Calculated properties

cubic europous fluoride by LAK -> volume 16.6 Å^3/atom; vs expt.: volume 16.23 Å³/atom (diffraction)
Pt₃Tm (#221) by LDA -> volume 15.9 Å^3/atom; vs expt.: volume 16.48 Å³/atom (diffraction)
barium zinc fluoride (#36) by revPBE+D3 -> volume 15.6 Å^3/atom; vs expt.: volume 14.93 Å³/atom (290 K, diffraction)
omeiite (OsAs₂) (#58) by GGA-PBE -> volume 17.4 Å^3/atom; vs expt.: volume 16.66 Å³/atom (298 K, diffraction)
PbLi₂GeS₄ (#121), geometry: r2SCAN by G₀W₀@r²SCAN -> calculated VBM–CBM gap 3.57 eV; vs expt.: band gap 2.41 eV (tetragonal)
CsGeB₃O₇ (#33), geometry: r2SCAN by G₀W₀@HSE06 -> calculated Eg^dir 8.72 eV; vs expt.: band gap 5.76 eV
Fe4O5 (Cmcm) by r²SCAN+D3 -> elastic modulus C33 294 GPa, elastic modulus C44 75.3 GPa, elastic modulus C66 88.9 GPa
B2 RuGa (Pm-3m) by HSE -> magnetization M 0.00 μB per atom
NiLuSi₃ (#65) by BLYP -> E_form -0.46 eV atom⁻¹
szomolnokite (FeSO₄·H₂O) (#15) by r²SCAN0 -> a-axis lattice constant 6.958 Å, b-axis lattice constant 7.634 Å, lattice parameter c 7.599 Å, lattice angle β 115.97 deg; vs expt.: a = 7.086, b = 7.554, c = 7.78 Å (monoclinic kieserite type (alpha), single crystal, 293 K, C2/c setting, single-crystal XRD, on the paper's own axes)
LiBH4 (Pnma) by PBE+D3 -> volume 8.0 Å^3/atom
diamond (carbon), geometry: r2SCAN by HSE06 with spin-orbit coupling -> calculated VBM–CBM gap 5.30 eV; vs expt.: band gap 5.33 eV (diamond, 298 K)